How well do first-principles methods describe GdMn2Si2 (I4/mmm)?

Net moment. Calculations give 2.068 μB/atom with GGA-PBEsol, 2.797 μB/atom with HSE, 2.055 μB/atom with PBEsol+SOC, 2.789 μB/atom with HSE03, 2.274 μB/atom with mBEEF, 2.348 μB/atom with r²SCAN, 2.075 μB/atom with SOGGA and 2.058 μB/atom with optPBE-vdW. In the lab it is 0.874 μB (saturation moment per atom, ThCr2Si2 type, powder, 4.2 K, at 20 kOe, Faraday method) and 0.9 μB (saturation moment per atom, tetragonal ThCr2Si2-type, 5 K, vibrating sample magnetometry).

Lattice constant a. Calculations give 3.858 Å with GGA-PBEsol. Measurements give 3.948 Å (powder X-ray diffraction) and 3.951 Å (ThCr2Si2 type, powder, X-ray diffraction).

Lattice constant c. Calculations give 10.26 Å with GGA-PBEsol. In the lab it is 10.47 Å (X-ray diffraction), 10.468 Å (powder X-ray diffraction) and 10.479 Å (ThCr2Si2 type, powder, X-ray diffraction).